Compound & Space group & Case & Theory & Remark & Result & measured \\
\hline
Co6Ni8CuGa & I4/mmm & - & DFT-r2SCAN & - & B$_{0}$ 203 GPa & - \\
Ag3B5O9 & P-6m2 & - & DFT-r2SCAN & - & total magnetic moment per atom 0.00 μ_B/atom & - \\
monoclinic TeSe$_{2}$ (310) surface & C2 & - & r2SCAN+rVV10 & - & surface energy γ 0.26 J/m2 & - \\
GaSb3O6 & P21 & - & r2SCAN+rVV10 & - & total magnetic moment per atom 0.00 μ_B/atom & - \\
hexagonal PaNi$_{3}$ & P6$_{3}$/mmc & - & DFT-r2SCAN & - & B$_{0}$ 179 GPa & - \\
r-boron nitride & R3m & - & DFT-r2SCAN & - & crystallographic density D$_{x}$ 2.22 g/cm^3; energy above the convex hull of competing phases -1220 meV atom⁻¹; cohesive energy 6.87 eV atom⁻¹ & density = 2.25 g/cm³ (rhombohedral); BN (cubic, F-43m): cohesive energy = 309 kcal/mol (four-coordinate structure) \\
NaCu2SbSe4 & I-42m & - & DFT-HSE06 & - & theoretical electronic band gap 1.15 eV & - \\
orthorhombic Cu$_{2}$TiSe$_{3}$ & Pmmn & temperature: 600, bands: hse06, carriers: holes, doping: 19 & strained cells' levels (r2SCAN, without spin-orbit coupling) & - & DP constant for holes 1.6 eV & - \\
monoclinic AgPtAuO$_{4}$ & P2/m & - & DFT-r2SCAN & - & crystallographic density D$_{x}$ 8.31 g/cm^3; energy above the convex hull of competing phases 41 meV atom⁻¹; cohesive energy 3.69 eV atom⁻¹ & - \\
orthorhombic Zn$_{2}$Pt$_{2}$SnO$_{8}$ & Pnnm & - & HSEsol & - & theoretical minimum direct band gap 2.99 eV; crystallographic density D$_{x}$ 8.94 g/cm^3; energy above the convex hull of competing phases 33 meV atom⁻¹ & - \\
tetragonal CuAu$_{2}$VTe$_{4}$ & P$\bar{4}$2m & temperature: 600, bands: hse06, carriers: holes, doping: 19 & AMSET without the carriers' screening of phonons (r2SCAN's bands fitted to HSE06's, with spin-orbit coupling) & - & thermoelectric power from AMSET for 10¹⁹ holes/cm³ at 600 K 316 μV/K; maximum p-type power factor at 600 K from AMSET 21.7 μW/(cm K²); (S²σ)_max for hole doping along the highest-PF axis (AMSET, T = 600 K) 31.4 μW/(cm K²); best-to-worst-axis S²σ ratio at 600 K from AMSET, at the hole concentration that maximises the best-axis S²σ 13.2; dimensionless figure of merit at 600 K, optimized over hole concentration, for an assumed phonon thermal conductivity 0.76 & - \\
Ag3Cd5Ga9Te20 & R3 & - & DFT-HSE06 & - & theoretical electronic band gap 1.41 eV & - \\
NF3·HF & Cm & - & DFT-HSE06 & - & theoretical minimum direct band gap 8.22 eV & - \\
tetragonal Na$_{4}$Ca$_{4}$Mn$_{8}$Sn$_{3}$Sb$_{5}$ & P4mm & - & DFT-r2SCAN & metallic, and in good metals electrons carry most of the heat & Debye-averaged speed of sound 2.57 km s⁻¹; maximum sound velocity over all directions 4.30 km s⁻¹; lowest elastic wave velocity along any direction 2.12 km s⁻¹; polycrystalline acoustic impedance 18.3 MRayl; minimum lattice thermal conductivity at 300 K (Cahill model) 0.54 W/m·K & - \\
ZnRu2B2 & Cmmm & - & DFT-r2SCAN & - & formation energy from the elements -0.22 eV atom⁻¹ & - \\
trigonal PbCu$_{2}$GeS$_{4}$ & P3$_{1}$21 & - & DFT-HSE06 & - & theoretical minimum direct band gap 2.58 eV; theoretical E$_{gap}$ with SO coupling 1.33 eV; crystallographic density D$_{x}$ 5.26 g/cm^3; energy above the convex hull of competing phases 9 meV atom⁻¹ & PbCu2GeS4 (P31): smallest direct gap = 1.78 eV (powder, diffuse reflectance); PbCu2GeS4 (phase not stated): band gap = 1.55 eV (trigonal) \\
Cd4BeTe5 & I-4 & - & a model fitted to full electron-phonon transport (PBEsol, on bands fitted to HSE06's, with spin-orbit coupling) & - & maximum n-type power factor 8 μW/(cm K²) & - \\
rhombohedral La$_{2}$SF$_{4}$ & R$\bar{3}$m & - & r2SCAN+rVV10 & - & V/N 16.0 A^3/atom & - \\
orthorhombic Sc$_{4}$Sb$_{3}$Te & Cmmm & - & r2SCAN+rVV10 & - & crystallographic density D$_{x}$ 5.56 g/cm^3; energy above the convex hull of competing phases 8 meV atom⁻¹; cohesive energy 4.68 eV atom⁻¹; electronic density of states at the Fermi level N(E$_{F}$) 0.29 per eV per atom & - \\
orthorhombic beryllium diiodide & Ibam & - & an optimally tuned hybrid (PBE-based, with a spin-orbit correction) & - & theoretical E$_{g}$,dir − E$_{g}$,fund (OT hybrid functional) 0.08 eV & - \\
orthorhombic NbMnB$_{4}$ & Immm & - & DFT-r2SCAN & - & formation energy from the elements -0.50 eV atom⁻¹ & - \\
tetragonal Pd$_{2}$AgCd & I4/mmm & - & DFT-PBEsol & - & e-ph-limited resistivity at 300 K, minimised over current direction 1.63 μΩ cm; electrical resistivity anisotropy ratio (max/min) 1.52; resistivity due to phonon scattering at 77 K, calculated with Ziman's formula 0.39 μΩ cm; relative temperature coefficient of the electron-phonon resistivity, d(ln ρ)/dT, at 300 K 0.352 % per K; Drude scattering time τ at 300 K 53.2 fs; ħω_p (PBEsol) 6.60 eV & - \\
rhombohedral CrRhF$_{6}$ & R$\bar{3}$ & temperature: 300, mass of: Rh, mass: 27.0 & Boltzmann equation in the hybrid HSE06, with Rh's mass set to 27 & without scattering by spins & κ$_{L}$ along b at 300 K (BTE, HSE06, one element's mass modified) 16.06 W/m·K; HSE06 phonon thermal conductivity in the c direction at 300 K from the Boltzmann transport equation with the mass of one atomic species changed 25.28 W/m·K & - \\
cubic Ba$_{2}$HfTaO$_{6}$ (110) surface & Fm$\bar{3}$m & - & r2SCAN+rVV10 & - & WF 3.69 eV & - \\